Calculated properties

| formula | symmetry | system | functional | result | measured |
|---|---|---|---|---|---|
| indium gallium oxide In7GaO12 | R-3 | - | HSE06 | computed energy gap 2.8 eV | - |
| α-Tb2S3(100) surface | - | - | the study of adsorption in HSE06+D4 (starting from r²SCAN's structures) | adsorption energy E_ads of CO calculated using HSE06 with the D4 dispersion correction -0.48 eV | - |
| CuMg31Ti7TaN32 | P1 | - | r²SCANh | bandgap calculated with spin–orbit coupling (SOC) 1.61 eV; density 3.47 g/cc; energy above the lowest-energy combination of other phases 62 meV atom⁻¹ | - |
| Co-Pt compound Co7Pt3 | C2/m | - | r2SCAN | net spin moment 1.5 μB/atom | - |
| cubic Laves phase LaAl2 | Fd-3m | elements: metals | r2SCAN | ΔE for the lowest-energy site swap of two unlike atoms 3.50 eV | - |
| rocksaline MgWN2 | - | - | HSE06 | formation energy -1.0 eV/atom | - |
| Be2GeSiP4 | I-4 | - | G0W0 with spin-orbit coupling | computed energy gap 1.8 eV | - |
| SrCr2O4 | Pmmn | - | r²SCAN+U | B0 134 GPa | - |
| L12 PtAu3 | Pm-3m | - | r2SCAN | shear modulus 20 GPa; E-modulus 59 GPa | - |
| TlCuMgCdS4 | I-4 | - | r²SCAN+rVV10 | formation energy -0.7 eV/atom | - |
| NaSr11B4N12 | P4/mmm | neutral N vacancy | r2SCAN | change in net magnetic moment per vacancy -0.98 Bohr magnetons | - |
| pyrite-type NiF2 | - | - | r²SCAN+U | shear modulus 62 GPa; E-modulus 162 GPa | NiF2 (P42/mnm): shear modulus 45.2 GPa (single crystal, Voigt-Reuss-Hill average of measured single-crystal constants) |
| Sr2TaN3 | Cmcm | (311) surface | r2SCAN | surface energy γ 1.1 J/m2 | - |
| AgScBr4 | Cmmm | - | HSEsol | formation energy -1.4 eV/atom | - |
| Zr4GeN2 | Cmcm | - | r2SCAN | density 7.09 g/cc; energy above the lowest-energy combination of other phases 71 meV atom⁻¹; cohesion energy 6.59 eV/atom; total density of states (TDOS) at EF 0.40 per eV per atom | - |
| α-Ti3AlC2(20-21) surface | - | - | r2SCAN | surface energy γ 2.3 J/m2 | - |
| lithium magnesium nickel arsenide Li2MgNiAs2 | I-42d | - | r²SCAN+rVV10 | density 3.96 g/cc; energy above the lowest-energy combination of other phases 205 meV atom⁻¹; cohesion energy 3.21 eV/atom | - |
| barium zinc sulfide BaZnS2 | Pnma | - | r2SCAN | V/N 25 Å³/atom | - |
| copper titanium oxide CuTiO3 | Imm2 | - | r²SCAN+U | formation energy -2.2 eV/atom | - |
| defect chalcopyrite ZnGa2Te4 | I-4 | (100) surface | r²SCAN+rVV10 | ionisation energy 5.5 eV | - |
| Nb-Be compound Nb3Be2 | P4/mbm | - | r2SCAN | computed energy gap 0.0 eV | band gap 0 eV (tetragonal, a metal, no gap) |
| barium vanadium oxide BaV4O10 | C2/m | - | r2SCAN | maximum on-site magnetic moment 0.44 Bohr magnetons; μ_0M_s 0.00 T; energy change from FM to the most stable non-FM ordering -1 meV per magnetic atom | - |
| cadmium antimonide CdSb2 | I4_122 | - | HSE06 | computed energy gap 0.4 eV | - |
| magnesium mercury sulfide Mg38HgS39 | P4 | - | r2SCAN | V/N 18 Å³/atom | - |
| CaGd2MgAlSi3O11N | F222 | - | r2SCAN | formation energy -3.2 eV/atom | - |
| TiV2ZnC2 | P63/mmc | compare: mixture | RPBE against the same mixture relaxed again | ΔE_RPBE vs. competing-phase mixture -3 meV atom⁻¹ | - |
| NaLiCdGeS4(010) surface | Pc | against: water | r²SCAN+rVV10 | depth of the valence band maximum below the vacuum level in semilocal DFT 5.53 eV; semi-local DFT electron affinity (EA) 2.90 eV | - |
| GeSb7 | Pm | - | r2SCAN | formation energy 0.1 eV/atom | - |
| lithium bismuth sulfide LiBiS2 | R-3m | - | r²SCAN+rVV10 | V/N 21 Å³/atom | - |
| uranium cobalt boride UCo2B2 | I4/mmm | (102) surface, nonmagnetic calculation | PBEsol | surface energy γ 2.6 J/m2 | - |
| TiVB2C | R-3m | - | LDA | V/N 8 Å³/atom | - |
| calcium aluminum oxide Ca4Al6O13 | I-43m | - | TDDFT on the F centre (PBE0, in an embedded cluster) | average TD-DFT excitation energy of the F-center absorption band 3.18 eV; TD-DFT energy of the lowest component of the F-centre absorption band 3.18 eV; F-center band splitting (TDDFT) 0.00 eV | - |